Calculated properties

Q: What does DFT-r2SCAN give for a Bi substitutional on Sn in rhombohedral AgSbSn2 in R-3m, no. 166 (1 of 14 replaced)?
A: The lattice constant a is 4.237 Å, the lattice constant c is 20.33 Å, the mean distance from the doped site to its 6 nearest neighbours is 3.055 Å and the change in volume per atom is 0.644 %.

Q: What does DFT-r2SCAN give for a neutral vacancy on the Ti sublattice (site 3 of 3) in tetragonal Fe4GaTi5 in P4/mmm, no. 123 (40 atoms per supercell)?
A: The density of states within about 0.4 eV of the Fermi level is 0.372 states/eV per atom.

Task: estimate the DFT-PBEsol result for hexagonal CoCu2Ni in P-6m2, no. 187.
Answer: lowest optical phonon at the zone centre (negative if imaginary) 87.21 cm⁻¹

Task: estimate the DFT-HSE06 result for a W substitutional on Ti in trigonal IrScTi in P31m, no. 157 (1 of 9 replaced).
Answer: substitution energy 1.13 eV

Task: estimate the DFT (LDA) result for tetragonal tin(IV) oxide in P42/nmc, no. 137.
Answer: volume 11.1 Å³/atom
As measured, SnO2 (P42/mnm) has a volume of 11.92 Å³/atom (diffraction).

Q: What does DFT-PBEsol give for a (100) slab of tetragonal BaCaTe4 in P4/nbm, no. 125 (6.9 Å thin film)?
A: The ionization energy is 5.03 eV.

Task: estimate the TM result for a Cl substitutional on Br in orthorhombic titanium(III) oxybromide in Pmmn, no. 59 (1 of 8 replaced) (remark: doubtful: the average over energy may be far from the value at the Fermi level itself, and can even change the other way).
Answer: density of states within about 0.4 eV of the Fermi level 0.500 states/eV per atom

Q: What does HSE06+D3(BJ) give for a freestanding sheet of monoclinic MoSe6VW in Cm, no. 8 (1L)?
A: The calculated band gap is 0.76 eV.

Q: What does rVV10 give for trigonal S3SnTeV in P3m1, no. 156?
A: The density of states within about 0.4 eV of the Fermi level is 0.476 states/eV per atom, the spin polarisation near the Fermi level is 69.19 % and the largest spin moment on one atom is 1.239 μB.

Q: What does r2SCAN+SOC give for triclinic As4MoNb2Ta in P1, no. 1?
A: The density of states within about 0.4 eV of the Fermi level is 0.381 states/eV per atom.

Task: estimate the HISS result for the (010) surface of MgCd2ZnO4 in C2/m (7.9 Å film).
Answer: calculated band gap 1.84 eV

Task: estimate the DFT-PBEsol result for a Mn substitutional on Ni in hexagonal As2CaNi2Y in P63/mmc, no. 194 (1 of 12 replaced).
Answer: density of states within about 0.4 eV of the Fermi level 0.541 states/eV per atom, spin polarisation near the Fermi level -4.02 %, net spin moment of the cell 3.942 μB and largest spin moment on one atom 3.110 μB

Q: What does HSE03 give for a (10-10) slab of trigonal SSb2Y3 in P-3m1, no. 164 (3.6 Å thin film)?
A: The work function is 4.18 eV.

Task: estimate the DFT-r2SCAN result for In5GaAlP7 in R3m.
Answer: lattice constant a 4.086 Å and lattice constant c 70.25 Å

Task: estimate the DFT-r2SCAN result for Rb3TaS2Se2 in Fmm2.
Answer: hole mass (harmonic mean over directions) 1.423 m_e, shear modulus (Hill average) 6.80 GPa, Young's modulus (Hill average) 17.93 GPa, Poisson's ratio (Hill average) 0.318, longitudinal speed of sound in a polycrystal 2.547 km/s and transverse speed of sound in a polycrystal 1.316 km/s

Task: estimate the DFT-PBEsol result for Ga7N3SbAs3 in R3 (remark: doubtful: the gap is so narrow that the bands may be inverted).
Answer: hole mass (harmonic mean over directions) 0.795 m_e